Within r2SCAN+rVV10, Ga7N2P2As3 (space group Cm) is found to have a formation enthalpy of -0.35 eV atom⁻¹.
FeWO4Cl (space group Pmmn) (spins parallel) was studied in rev-vdW-DF2, where its mean atomic volume equals 17.2 Å³/atom.
Within HSE06+D3, C14H10 (space group P21) (at 3 GPa) is found to have a mean atomic volume of 8.2 Å³/atom. In experiments on C14H10 (P21) at ambient pressure, the volume is 10.09 Å³/atom (diffraction).
ordered K2PtTe1.5Se0.5 (space group Cm) was studied in r2SCAN, where its unit-cell parameter a equals 8.780 angstrom, its length of lattice vector b equals 10.19 angstrom, its c equals 7.858 angstrom, its theoretical density equals 5.340 g cm⁻³, its avg. NN distance rNN equals 2.924 angstrom and its angle β between the conventional lattice vectors a and c equals 116.9 degrees.
Within r2SCAN0, LaCuF6 (space group R-3m) is found to have a total magnetic moment per atom of 0.25 μB/atom.
Within BEEF-vdW, BaSr3O3 (space group Imm2) (+1% biaxial strain parallel to (001)) is found to have a calculated bandgap of 0.36 eV.
Within rev-vdW-DF2, MgSe2 (space group P6_3/mmc) (remark: doubtful: the cell's symmetry or starting geometry may have kept it from a lower structure) is found to have a D(E) averaged from about 0.2 eV below to about 0.2 eV above EF of 0.632 states/eV per atom and a relative energy vs. the Pa-3 polymorph of 528.8 meV atom⁻¹.
In6Al2O (space group Fm-3m) (fixed Sc6Al2O cell) was studied in HSE06 (remark: doubtful), where its D(E) averaged from about 0.2 eV below to about 0.2 eV above EF equals 0.330 states/eV per atom.
Within WC, CaSiSe3 (space group Pm-3m) is found to have a mean atomic volume of 23.0 Å³/atom.
In3Ga4P6As (space group R3m) (+1% biaxial strain in the (0001) plane) was studied in PBEsol, where its average electron effective mass equals 0.07 mₑ.
Within vdW-DF3-opt2, In2Al4N5Sb (space group P3m1) is found to have a formation enthalpy of -0.69 eV atom⁻¹.
Within optB86b-vdW, Y2TaCo2 (space group Immm) is found to have a D(E) averaged from about 0.2 eV below to about 0.2 eV above EF of 0.953 states/eV per atom.
Ag2CdSnSSe3 (space group Amm2) was studied in r2SCAN, where its unit-cell parameter a equals 8.409 angstrom, its length of lattice vector b equals 8.388 angstrom, its c equals 12.37 angstrom, its theoretical density equals 5.449 g cm⁻³ and its avg. NN distance rNN equals 2.533 angstrom.
Within r2SCAN, ScPO4 (space group P6_222) (fixed AlPO4 cell) is found to have a calculated bandgap of 5.78 eV. As measured, unstrained ScPO4 (I41/amd) has an optical gap of 7.5 eV (powder, exciton peak in VUV luminescence excitation spectrum).
Within SevenNet-l3i5+D3(BJ) (machine-learned potential), C22H24Te4 (space group P-1) is found to have a wavenumber of the lowest-lying optical phonon at the Brillouin zone centre (negative if imaginary) of 16.70 cm-1.
Within SG4, LaAg2O4 (space group I4_1/a) (+1.5% biaxial strain parallel to (001)) is found to have a mean atomic volume of 13.7 Å³/atom.